Simulation summary

kagome LuMn$_{6}$Sn$_{6}$ (P6/mmm, No. 191) was studied in DFT-PBE, where its maximum site-projected spin moment equals 2.320 μB. As measured, it has an ordered moment of 2.15 μB (for Mn, roughly, at 2 K, by neutron diffraction).
Within CHGNet 0.3.0+D3(BJ) (machine-learned potential), CNH$_{6}$F (R3m, No. 160) is found to have a volume of 8.1 A^3/atom.
Al$_{8}$P$_{5}$As$_{3}$ (Amm2, No. 38) was studied in hybrid DFT (HSE06), where its electron band mass equals 0.31 m0.
Within DFT (r2SCAN), MgZn$_{3}$S$_{3}$Te (P3m1, No. 156) is found to have a theoretical energy band gap of 0.85 eV.
Within WC, Cu$_{5}$S (C2/m, No. 12) is found to have a ΔH$_{f}$ of 0.05 eV per atom.
Within DFT (LDA), TiAu$_{4}$ (Pnma, No. 62) ((001) biaxial strain, ε = +1.5%) is found to have a density of states within about 0.4 eV of the Fermi energy of 0.472 states/eV per atom.
TaPt$_{2}$Cu (P4/mmm, No. 123) was studied in PBEsol+SOC, where its density of states within about 0.2 eV of the Fermi energy equals 0.582 states/eV per atom and its average Fermi velocity equals 4.691 10⁵ m/s.
Within hybrid DFT (HSE06), Ge$_{2}$Sn$_{3}$ZnO$_{6}$ (P4mm, No. 99) (remark: doubtful: it includes the strain energy of another functional's geometry) is found to have a ΔH$_{f}$ of -1.08 eV per atom.
TaWS$_{2}$Se$_{2}$ (P$\bar{3}$m1, No. 164) was studied in r2SCAN+D3(BJ), where its crystallographic density D$_{x}$ equals 8.149 g cm⁻³, its average nearest-neighbour interatomic distance equals 2.477 Å, its lattice parameter a equals 3.308 Å, its length of lattice vector c equals 25.24 Å and its ⟨d$_{NN}$⟩ (Ta site, 6-fold coordination) equals 2.511 Å.
Within PET-OMAD-S (machine-learned potential), Tl$_{5}$Br$_{4}$I (C2/m, No. 12) is found to have a ΔH$_{f}$ of -0.84 eV per atom.
Ti$_{3}$Ni$_{4}$Ge$_{4}$ (Immm, No. 71) (pressurized to 3 GPa) was studied in DFT (r2SCAN), where its distance from Ni to its farthest first-shell neighbor equals 2.758 Å and its change in cell volume equals -1.690 %.
Ag2CoSiTe4 (I-4) was studied in DFT (r2SCAN) (remark: not the ground state), where its total magnetic moment per atom equals 0.38 μB/atom.
Within DFT (r2SCAN), V$_{5}$MnSi$_{2}$ (P$\bar{4}$m2, No. 115) (-0.75% strain applied along the [001] axis) is found to have a density of states within about 0.2 eV of the Fermi energy of 0.605 states/eV per atom, an E$_{strain}$ of 0.990 meV/atom and a uniaxial stress (+ tensile, − compressive) of -3.269 GPa.
Within hybrid DFT (HSE06), Ba$_{3}$Pb$_{5}$O$_{8}$ (I4mm, No. 107) is found to have a strong-absorption onset (α = 10 μm⁻¹) of 3.134 eV, a R at 589 nm of 18.57 %, a refractive index at 589 nm of 2.514, an extinction coefficient k at 589 nm of 0.000, a refractive index at 193 nm of 1.943 and an extinction coefficient k at 193 nm of 1.521.
Within SCAN, VPt3 (Pmmn) is found to have a density of states within about 0.2 eV of the Fermi energy of 0.823 states/eV per atom.
FeRuIr4 (P2/m) was studied in DFT (r2SCAN), where its theoretical energy band gap equals 0.00 eV.
BaBiSbO$_{6}$ (P312, No. 149) (lattice fixed to that of BaBiAsO$_{6}$) was studied in DFT-PBEsol, where its directional harmonic mean hole mass ⟨1/m$_{h}$*⟩⁻¹ equals 2.579 m0, its Voigt–Reuss–Hill shear modulus equals 35.60 GPa, its Hill-averaged Young's modulus equals 96.95 GPa, its C11 equals 208.5 GPa and its C12 equals 132.7 GPa.
Si$_{5}$C (Fmmm, No. 69) was studied in DFT (r2SCAN), where its lattice parameter a equals 3.686 Å, its b equals 8.897 Å, its length of lattice vector c equals 26.37 Å, its crystallographic density D$_{x}$ equals 2.342 g cm⁻³ and its average nearest-neighbour interatomic distance equals 2.102 Å.
TaTiCo$_{4}$Mo$_{2}$ (P$\bar{4}$m2, No. 115) was studied in PET-OMat-S (machine-learned potential) (remark: without LO-TO splitting), where its maximum zone-center phonon frequency (no LO-TO splitting) equals 257 cm⁻¹.
Within HSE06+D3, PbH$_{3}$Br (Cmc2$_{1}$, No. 36) is found to have a volume of 20.3 A^3/atom.
Within PET-OMat-S (machine-learned potential), HfZrTi$_{2}$Pd$_{4}$Cu$_{4}$Ga$_{4}$ (I$\bar{4}$2m, No. 121) is found to have a ΔH$_{f}$ of -0.48 eV per atom.
Within DFT (r2SCAN), Li$_{4}$CoSn$_{2}$S$_{7}$ (C2, No. 5) (remark: doubtful) is found to have a directional harmonic mean hole mass ⟨1/m$_{h}$*⟩⁻¹ of 3.667 m0.
Within DFT-PBEsol, U$_{3}$RuRh$_{2}$Sn$_{3}$ (P$\bar{6}$, No. 174) (+1.5% (0001) biaxial strain, out-of-plane dimension fixed) is found to have a total magnetic moment per atom of 0.62 μB/atom.
RuIrCo (Pmm2, No. 25) was studied in r2SCAN-L (remark: doubtful: it includes the strain energy of another functional's geometry), where its ΔH$_{f}$ equals 0.08 eV per atom.